{"compound": "YbOs₂", "space_group": "P6₃/mmc", "system": "neutral Os-site vacancy (12-fold site), supercell of 36 atoms", "method": "HSE12", "density of states within about 0.4 eV of the Fermi level [states/eV per atom]": 0.728}
{"compound": "Ti₄GaAlN₂", "space_group": "P-6m2", "system": "(11-20) slab, 4.5 Å thick", "method": "LDA", "work function [eV]": 3.51}
{"compound": "Pt₂Ni₅Ga₂", "space_group": "C2/m", "system": "(001) slab, 11.0 Å thick", "method": "WC", "work function [eV]": 4.94}
{"compound": "TiAgAl2", "space_group": "P4mm", "system": "(110) surface, 8.4 Å film", "method": "PBEsol", "surface energy [J/m²]": 1.38}
{"compound": "L12 ytterbium trialuminide", "observed": "formation enthalpy = -130 kJ/mol (powder, direct calorimetry)", "method": "PBEsol", "formation energy [eV per atom]": -0.38}
{"compound": "CaMgY₂Au₄", "space_group": "R-3m", "system": "substitutional Zr on the Ca site, sublattice concentration 1/4", "method": "PET-OMat-S (machine-learned potential)", "substitution energy [eV]": 0.59}
{"compound": "SnB₂TiO₆", "space_group": "R-3", "system": "substitutional Ta on the Ti site, sublattice concentration 1/4", "method": "HSE06", "calculated gap between filled and empty levels [eV]": 0.793, "net spin moment of the cell [μB]": 1, "largest spin moment on one atom [μB]": 0.710}
{"compound": "Mg₂ZrO₄", "space_group": "Fd-3m", "system": "neutral antisite Mg on the Zr sublattice, supercell size: 28 atoms, reference: pure elements", "method": "LAK", "remark": "doubtful: it includes the strain energy of another functional's geometry", "formation energy [eV]": 7.82}
{"compound": "IrPt₃", "space_group": "Pm-3m", "system": "neutral antisite Ir on the Pt sublattice, 32-atom simulation cell, Ir-rich chemical potentials", "method": "HSE06", "remark": "doubtful: it includes the strain energy of another functional's geometry", "formation energy [eV]": 0.23}
{"compound": "In₇AsSb₆", "space_group": "R3m", "system": "neutral Sb-site vacancy (site 4 of 6), supercell of 42 atoms", "method": "WC", "density of states within about 0.4 eV of the Fermi level [states/eV per atom]": 0.161}
{"compound": "TiSn₂TaS₈", "space_group": "P2/m", "system": "2D form, number of layers: 3", "method": "r²SCAN+D3(BJ)-ATM", "remark": "doubtful", "work function [eV]": 5.82}
{"compound": "LaCo2", "space_group": "P6/mmm", "system": "(11-20) surface, 7.8 Å film", "method": "PBEsol+DMFT", "largest lasting moment of a d shell in the paramagnet [μB]": 0.921, "largest instantaneous moment of a d shell [μB]": 1.609, "mass enhancement of the quasiparticles": 2.468}
{"compound": "ZrNi₂Si₂", "space_group": "I4/mmm", "system": "substitutional Co on the Si site, sublattice concentration 1/10", "method": "r²SCAN", "substitution energy [eV]": 2.38}
{"compound": "CrAl", "space_group": "P4/nmm", "system": "neutral Cr-site vacancy, supercell of 32 atoms", "method": "PBEsol+DMFT", "largest lasting moment of a d shell in the paramagnet [μB]": 0.476, "largest instantaneous moment of a d shell [μB]": 2.105}
{"compound": "ZnMnSiO₅", "space_group": "P-1", "system": "substitutional Fe on the Mn site (site 1 of 2), sublattice concentration 1/4", "method": "vdW-DF2", "remark": "not the ground state; doubtful: it includes the strain energy of another functional's geometry", "substitution energy [eV]": 2.04}
{"compound": "TaWMo₂N₄", "space_group": "C2", "system": "neutral antisite Ta on the Mo sublattice (site 2 of 2), supercell size: 24 atoms, reference: pure elements", "method": "PET-OMat-S (machine-learned potential)", "formation energy [eV]": -1.74}